DFT results

Task: estimate the OFR2 result for FeRuN4 in P21212.
Answer: density of states within about 0.4 eV of the Fermi level 0.687 states/eV per atom

Q: What does MACE-MPA-0 (machine-learned potential) give for Rb2CuCl3 in I4/mmm?
A: The formation energy is -1.37 eV per atom.

Q: What does PET-OMat-S (machine-learned potential) give for AgCd in Pm-3m?
A: The volume is 19.5 Å³ per atom.
Measurements on it find a volume of 18.46 Å³/atom (diffraction).

Task: estimate the PBEsol result for GdPtSi in I41md.
Answer: volume 19.9 Å³ per atom

Q: What does r2SCAN+rVV10 give for PbTe in Cmcm?
A: The mean electron effective mass is 0.20 electron masses.
In the lab, PbTe (halite, Fm-3m) shows an electron mass of 0.21 m_e (density-of-states).

Task: estimate the SevenNet-l3i5 (machine-learned potential) result for Ga6P2AsSb3 in P3m1.
Answer: formation energy -0.21 eV per atom

Task: estimate the MACE-MPA-0 (machine-learned potential) result for CrFePt6 in P4/mmm (+0.8% biaxial strain in the (110) plane).
Answer: energy relative to the unstrained cell 1.826 meV/atom and mean in-plane stress, positive in tension 2.381 GPa

Q: What does PBEsol give for Ba5SrLa2Cd8 in I4/mmm?
A: The volume is 33.2 Å³ per atom.

Q: What does HSE06 give for pyrite-type RuS2?
A: The computed smallest direct gap is 2.206 eV.
Experimentally, RuS2 (Pa-3) has a smallest direct gap of 1.85 eV.

Task: estimate the HSE06 result for Cs2KRbS6 in Cm.
Answer: formation energy -0.88 eV per atom

Q: What does PET-MAD-S 1.6 (machine-learned potential) give for Ba2ZnTeO6 in R-3m?
A: The volume is 14.1 Å³ per atom.

Q: What does rev-vdW-DF2 give for RhBi2 in C2/m?
A: The volume is 26.2 Å³ per atom.
Measurements on RhBi2 (P21/c) find a volume of 24.14 Å³/atom (diffraction).

Task: estimate the vdW-DF2 result for Y2TiFe3Ge4 in C222.
Answer: computed band gap 0.00 eV

Task: estimate the HSE06 result for HfTi2VN4 in Cm.
Answer: net magnetic moment 0.00 μB per atom

Q: What does PBEsol+DMFT give for Fe2ZnSi in P4/mmm (+4.5% uniaxial strain along [001], other dimensions held)?
A: The largest lasting moment of a d shell in the paramagnet is 0.620 μB, the largest instantaneous moment of a d shell is 1.751 μB and the mass enhancement of the quasiparticles is 1.770.

Q: What does TM give for WMo2CrC4 in Cm (remark: doubtful: it includes the strain energy of another functional's geometry)?
A: The formation energy is -0.14 eV per atom.

Q: What does HSE06 give for ZnV2O4 in I41/amd (+3% biaxial strain in the (100) plane)?
A: The largest spin moment on one atom is 1.832 μB.
Experiment gives unstrained ZnV2O4 (I41/amd) an ordered moment of 0.65 μB (for V, 1.8 K, neutron powder diffraction).

Task: estimate the SCAN result for Ga13P2 in R-3m.
Answer: density of states within about 0.4 eV of the Fermi level 0.372 states/eV per atom

Q: What does MACE-MPA-0 (machine-learned potential) give for Fe4CuAl5 in P4/mmm?
A: The elastic constant C44 is 126.1 GPa, the Poisson's ratio (Hill average) is 0.251, the longitudinal speed of sound in a polycrystal is 6.562 km/s, the transverse speed of sound in a polycrystal is 3.782 km/s and the elastic Debye temperature is 547.3 K.

Task: estimate the MS2 result for TaCu in Pm-3m.
Answer: density of states within about 0.2 eV of the Fermi level 0.430 states/eV per atom

Task: estimate the LDA result for SnSe in I4/mmm (on the lattice of PbSe).
Answer: median energy of the optical transitions 2.029 eV

Q: What does r2SCAN give for HfAlN in P4/nmm?
A: The density is 9.161 g/cm³, the mean distance to the nearest neighbour is 2.204 Å, the lattice constant a is 3.157 Å, the lattice constant c is 7.985 Å and the mean distance from the Al site to its first shell of neighbours is 2.193 Å.

Q: What does PET-MAD-S 1.6 (machine-learned potential) give for Ga4BPAs4 in Imm2?
A: The lowest optical phonon at the zone centre (negative if imaginary) is 68.89 cm⁻¹.

Task: estimate the SCAN+rVV10 result for As2O3 in R3m.
Answer: volume 17.7 Å³ per atom
When As2O3 (P21/c) is measured, the volume is 16.34 Å³/atom (298 K, diffraction).